Simulation summary

| formula | symmetry | system | method | remark | result | expt. |
|---|---|---|---|---|---|---|
| ZnGeO3 ilmenite | - | biaxially strained by -2.25% in the (11-20) plane, cell otherwise fixed | PBEsol | - | median optical excitation energy 9.909 eV; strain energy per atom 14.65 meV per atom; average in-plane stress (σ_xx + σ_yy)/2 (tensile > 0) -10.54 GPa | - |
| K2Ti2O5 | C2/m | - | TPSS | - | ΔE_f -2.67 eV atom⁻¹ | - |
| TiCo2NiSi4 | Pm | - | OFR2 | doubtful: it includes the strain energy of another functional's geometry | ΔE_f -0.36 eV atom⁻¹ | - |
| Mo2Cr3C2 | C2/m | uniaxial strain ∥ [100]: -1.2% | AM05 | doubtful: the average over energy may be far from the value at the Fermi level itself, and can even change the other way | density of states within about 0.2 eV of the Fermi energy 0.721 states/eV per atom | - |
| EuCu4P3 | P4/mmm | - | SevenNet-0 (machine-learned potential) | - | compression modulus 84 GPa | - |
| Al5N2PAs2 | R3m | - | PET-MAD-S 1.6 (machine-learned potential) | without LO-TO splitting | maximum zone-center phonon frequency (no LO-TO splitting) 742 cm⁻¹ | - |
| ZrMn6Ge6 | P6/mmm | spins 120° order | r2SCAN | - | magnetic moment 0.00 μB/atom | - |
| SnCd3SSe3 | I4mm | on the lattice of SnGe3SSe3 | HSE06 | - | theoretical E_g 0.00 eV | - |
| NbC | P-6m2 | +1.6% uniaxial strain along [0001] | SevenNet-0 (machine-learned potential) | - | cell volume per atom 12.0 A^3/atom | unstrained NbC (Fm-3m): volume 11.16 Å³/atom (diffraction) |
| Hg4ZnS4Se | R3m | - | r2SCAN | - | cell volume per atom 25.4 A^3/atom | - |
| TaRh | Pmma | - | r2SCAN-L | - | density of states within about 0.4 eV of the Fermi energy 0.823 states/eV per atom | - |
| Fe13CoIr2 | P4/mmm | - | MACE-MPA-0 (machine-learned potential) | - | G_Hill 89.06 GPa; E_VRH 233.2 GPa; C11 276.4 GPa; C12 177.2 GPa; C13 164.6 GPa; C33 271.7 GPa | - |